Simulation summary

Ba3 O1 S2 (space group P-3m1), +1.6% axial strain in the [1-100] direction by HSE06 -> cell volume per atom 28.6 Å3/atom
NaAu3TiS4 (sodium gold titanium sulfide) (space group P-43m) by r2SCAN -> hole eff. mass (directional harmonic avg.) 0.480 m_0
ZrV3C4 (zirconium vanadium carbide) (space group Pmm2) by HSE06 -> ΔHf -0.07 eV/atom
Cu2CdTiS4 (copper cadmium titanium sulfide) (space group I-42m), -1% axial strain in the [100] direction by r2SCAN -> frequency of the lowest Γ-point optical mode (negative values denote imaginary frequencies) 61.39 cm^-1
AuPd4In intermetallic (space group P3m1) by PET-OMAD-S (machine-learned potential) -> elastic stiffness constant C44 44.31 GPa, Hill-averaged Poisson ratio 0.395, longitudinal wave speed cL in a polycrystal 4.091 km/s, aggregate shear-wave velocity VS 1.703 km/s, Debye temperature ΘD from the average sound velocity 227.9 K
NbRhCu4 intermetallic (space group F-43m), at 6 gigapascals by r2SCAN (remark: without LO-TO splitting) -> highest-frequency Γ mode without LO–TO splitting 408 cm^-1
zinc-blende ZnS (space group F-43m) by PBEsol on HSE06 bands with spin–orbit coupling -> electron mobility averaged over all directions at 300 K 440.2 cm²/Vs, mean electron mobility in the plane of strain at 300 K 440.2 cm²/Vs, electron drift mobility at 300 K, perpendicular to the strain plane 440.2 cm²/Vs, orientation-averaged mobility of holes at 300 K 43.93 cm²/Vs, in-plane averaged hole mobility μh (strained plane, T = 300 K) 43.93 cm²/Vs, μh,⊥ (⊥ to strained plane, T = 300 K) 43.93 cm²/Vs [lab value: electron mobility 165 cm²/(V s) (cubic, 300 K), hole mobility 10 cm²/(V s) (β, zincblende)]
RuIr intermetallic (space group P3m1) by SevenNet-l3i5 (machine-learned potential) -> cell volume per atom 14.2 Å3/atom
Sc2In2AlN5 (scandium indium aluminum nitride) (space group R-3m) by AM05 -> cell volume per atom 11.2 Å3/atom
Al1 As4 N1 Sb4 (space group I-4), +0.5% axial strain in the [110] direction by PET-OMAD-S (machine-learned potential) (remark: doubtful: the cells may differ in a second way, such as a distortion that only some of them made, so their differences needn't come from the stated change) -> energy relative to the unstrained structure -0.085 meV/atom, uniaxial stress σ (positive in tension) 0.021 GPa
TaTiCN (space group Pmn21) by PBEsol -> ΔHf -1.13 eV/atom
YPtSn (space group P63mc) by WC -> calculated electronic band gap 0.00 eV
rhombohedral LaCuO3 by PET-OMAD-S (machine-learned potential) -> cell volume per atom 11.5 Å3/atom [lab value: volume 11.54 Å³/atom (diffraction)]
RbCsO (space group F-43m) by r2SCAN -> cell volume per atom 28.4 Å3/atom
C3 Si2 Zr1 (space group Imm2), +3% axial strain in the [010] direction by vdW-DF -> energy relative to the unstrained structure 7.139 meV/atom, uniaxial stress σ (positive in tension) 5.943 GPa
ilmenite ZnSnO3, -1.5% (0001) biaxial strain by r2SCAN -> lattice parameter a 5.220 angstrom, c 14.25 angstrom, theoretical density 6.876 g/cm3, average nearest-neighbor distance 2.018 angstrom, distance from tin to the closest atom in its first coordination shell 2.025 angstrom, maximum distance from Sn to its first-shell neighbors 2.110 angstrom [lab value: unstrained ZnSnO3 (R-3): a = 5.284, c = 14.091 Å (powder, X-ray diffraction)]
SrCd2Br5Cl (space group Cm) by PBEsol -> electron effective mass m* 0.37 m_0
As1 B2 N1 (space group P-4m2), +0.5% (001) biaxial strain by rev-vdW-DF2 (remark: without LO-TO splitting) -> highest-frequency Γ mode without LO–TO splitting 832 cm^-1
Zr2MnRh intermetallic (space group P4/mmm) by r2SCAN -> lattice parameter a 3.224 angstrom, c 6.449 angstrom, theoretical density 8.428 g/cm3, average nearest-neighbor distance 2.773 angstrom, avg. distance from Mn to its 8 NNs 2.753 angstrom
CaAg2 (space group C2/m) by HSE06 -> mean density of states in a window of roughly ±0.4 eV centred on EF 0.339 states/eV per atom
AgCuHgSnS4 (space group I-4) by r2SCAN -> cell volume per atom 22.9 Å3/atom
Mg2SiO4 (space group Fd-3m) by rigid-ion Morse (force field) -> cell volume per atom 9.7 Å3/atom [lab value: volume 9.36 Å³/atom (diffraction)]
C1 Hf2 N3 Zr2 (space group Pmmm) by r2SCAN -> electron-phonon interaction constant lambda 0.659, electron mean free path at 300 K 6.261 nm
La3Y3Au4Zn2 intermetallic (space group I4/mmm) by r2SCAN -> cell volume per atom 24.9 Å3/atom
Co1 Ni1 Sc2 Zn2 Zr2 (space group I4mm) by LDA+SOC -> calculated electronic band gap 0.00 eV
TiNiGe (titanium nickel germanide) (space group Pnma), -1.5% (001) biaxial strain by PET-OMat-S+D3(BJ) (machine-learned potential) (remark: without LO-TO splitting) -> highest-frequency Γ mode without LO–TO splitting 336 cm^-1
ZrTi3C2S2 (space group P3m1) by PBEsol -> cell volume per atom 12.8 Å3/atom
AgPbCl3 (silver lead chloride) (space group Pm) by PBEsol -> lattice parameter a 5.577 angstrom, lattice constant b 4.309 angstrom, c 7.122 angstrom, theoretical density 4.392 g/cm3, average nearest-neighbor distance 2.650 angstrom, average distance from Cl to the nearest atom 2.636 angstrom
Hg1 S1 Se4 Zn4 (space group R3m), +1% (10-10) biaxial strain by r2SCAN (remark: without LO-TO splitting) -> highest-frequency Γ mode without LO–TO splitting 311 cm^-1
Cu3Co (space group Pm-3m) by r2SCAN -> lattice parameter a 3.590 angstrom, theoretical density 8.954 g/cm3, average nearest-neighbor distance 2.539 angstrom, avg. distance from Cu to its 12 NNs 2.539 angstrom
Cd3Zn4Se7 (cadmium zinc selenide) (space group R3m), +2% equibiaxial strain in (0001), other strain components zero by r2SCAN -> frequency of the lowest Γ-point optical mode (negative values denote imaginary frequencies) 22.41 cm^-1
NaAgAlF6 (sodium silver aluminum fluoride) (space group C2) by LDA -> mean density of states in a window of roughly ±0.2 eV centred on EF 1.021 states/eV per atom